| Crystal | Symmetry | System | Method | Remark | Result | measured |
|---|---|---|---|---|---|---|
| orthorhombic RuCuPCl | Pmm2 | - | GGA-PBE | doubtful: it includes the strain energy of another functional's geometry | formation enthalpy 0.1 eV per atom | - |
| trigonal silicon dioxide | P3<sub>1</sub>21 | - | GGA-PBE | - | atomic volume 13 Å3/atom | volume 12.56 Å³/atom (diffraction) |
| trigonal Al<sub>2</sub>TiHf<sub>3</sub>C<sub>2</sub> | P-3m1 | P-3m1 chemical order, 0% hetero-pairs | r²SCAN+rVV10 | - | computed VBM–CBM gap 0.0 eV | - |
| BaBeS4 | P21/c | - | PET-MAD-S 1.6 (machine-learned potential) | - | atomic volume 22 Å3/atom | - |
| HfMoCN | P3m1 | +4.5% shear strain between [11-20] and [0001] | optB88-vdW | - | DOS within ~0.2 eV of E<sub>F</sub> 0.373 states/eV per atom; mean Fermi velocity ⟨v<sub>F</sub>⟩ 3.808 10⁵ m/s | - |
| monoclinic Ni<sub>2</sub>Pt | P2<sub>1</sub>/m | ferromagnetic order | WC | doubtful: it includes the strain energy of another functional's geometry | formation enthalpy 0.0 eV per atom | - |
| orthorhombic ZrHfSiGe | Pmm2 | same cell size and shape as HfTiSiGe | GGA-PBE | - | DOS within ~0.2 eV of E<sub>F</sub> 0.389 states/eV per atom | - |
| NaH2N | I-4 | at 2 GPa | GGA-PBEsol | - | electron band mass 0.45 m_0 | - |
| fluorite hafnium(II) hydride | Fm-3m | - | GGA-PBEsol | without LO-TO splitting | highest optical phonon frequency at Γ 1289 1/cm | - |
| monoclinic LuGa<sub>3</sub>O<sub>6</sub> | Cm | - | r²SCAN | - | computed lowest direct bandgap 2.877 eV | - |
| trigonal MoW<sub>2</sub> | P-3m1 | +1.5% biaxial strain in (0001), no Poisson relaxation | EAM (force field) | - | minimum optical phonon frequency ω<sub>min</sub> at the Γ point (imaginary modes negative) 137.4 1/cm | - |
| monoclinic PdPt<sub>2</sub>CoSi<sub>4</sub> | Pm | under biaxial strain of +2% in the (100) plane | PET-OMat-S (machine-learned potential) | - | atomic volume 15 Å3/atom | - |
| AuBr | - | sheet | SevenNet-l3i5 (machine-learned potential) | doubtful: it relaxed to a cell whose proportions differ from the given one's by over 8%; without LO-TO splitting | highest optical phonon frequency at Γ 218 1/cm | - |
| theta-aluminium oxide | - | under biaxial strain of +2% in the (001) plane | PET-OMAD-S+D3(BJ) (machine-learned potential) | - | strain energy per atom 8.606 meV per atom; mean in-plane normal stress in the tension-positive convention 7.325 GPa | - |
| In3GaP3Sb | Pm | -0.5% uniaxial strain along [010] | PET-MAD-S 1.6 (machine-learned potential) | - | atomic volume 26 Å3/atom | - |
| orthorhombic WTiO<sub>5</sub> | Pmc2<sub>1</sub> | - | r²SCAN | doubtful | electron band mass 1.51 m_0 | - |
| tetragonal ordered Sn<sub>0.0625</sub>Si<sub>0.4375</sub>Ge<sub>0.5</sub> | P-4m2 | strained +4.5% in shear between [001] and [100] | B3LYP | - | computed VBM–CBM gap 1.2 eV | - |
| Au3Li | Pm-3m | - | PET-OMat-S (machine-learned potential) | - | formation enthalpy -0.4 eV per atom | - |
| wurtzite gallium(III) nitride | P6<sub>3</sub>mc | - | GGA-PBEsol | - | bulk modulus B 189 GPa | bulk modulus 200 GPa (recommended rounded value) |
| trigonal NiCoRuSi<sub>6</sub> | P3m1 | 3 GPa | MACE-MPA-0 (machine-learned potential) | - | atomic volume 14 Å3/atom | - |
| orthorhombic Si<sub>3</sub>Ge<sub>2</sub>Sn | Imm2 | uniaxial [100] strain of -0.8% | PBE0 | doubtful: the step to a band edge, which was taken from another method's bands, may not hold here | computed lowest direct bandgap 1.615 eV | - |
| monoclinic Mn<sub>3</sub>AgNa<sub>5</sub>O<sub>6</sub> | C2/c | - | PBE+U | - | formation enthalpy -1.6 eV per atom | - |
| tetragonal CdLiCsF<sub>4</sub> | P4/mmm | - | GGA-PBE | - | harmonic average of the effective mass of holes over crystal directions 1.633 m_0 | - |
| hexagonal zinc(II) sulfide | P6<sub>3</sub>mc | under biaxial strain of +0.8% in the (11-20) plane | GGA-PBEsol | - | strain along the (11-20) plane normal -0.605 % | - |